Computed values

Task: estimate the r²SCAN result for NaAgGa2S4 (space group I-42m).
Answer: volume 22.1 Å³/atom

Q: What does HSE give for Cu8In3Sn (space group R3m)?
A: The volume is 15.2 Å³/atom.

Q: What does GGA-PBEsol give for Ag2Cu3CoSn2 (space group Pm) (at 6 GPa)?
A: The volume is 14.4 Å³/atom.

Q: What does AM05 give for CuGaSTe (space group Cc)?
A: The volume is 22.3 Å³/atom.

Q: What does vdW-DF3-opt1 give for TaRh2Al5 (space group I4/mmm) (at 6 GPa)?
A: The volume is 14.2 Å³/atom.

Task: estimate the r²SCAN+rVV10 result for MgNi2Al (space group P4/mmm).
Answer: volume 12.6 Å³/atom

In experiments on SnO2 (P42/mnm), the volume is 11.91 Å³/atom (diffraction).
Q: What does r²SCAN give for rutile SnO2 (space group P42/mnm)?
A: The volume is 12.1 Å³/atom.

Q: What does r²SCAN give for ordered TlAgSe0.5S0.5 (space group I-4m2)?
A: The volume is 24.9 Å³/atom.

Task: estimate the r²SCAN result for Pu2Rh2In (space group P4/mbm).
Answer: volume 21.4 Å³/atom

Q: What does CHGNet 0.3.0+D3(BJ) (machine-learned potential) give for C6H6In2Cl2Se4 (space group P-1) (at 1 GPa)?
A: The volume is 15.6 Å³/atom.

Q: What does SevenNet-0 (machine-learned potential) give for TiMo3 (space group R-3m) (+1.5% biaxial strain in the (11-20) plane)?
A: The volume is 16.1 Å³/atom.

Task: estimate the SevenNet-l3i5 (machine-learned potential) result for NaIn3P2Te2 (space group P-4m2).
Answer: volume 32.4 Å³/atom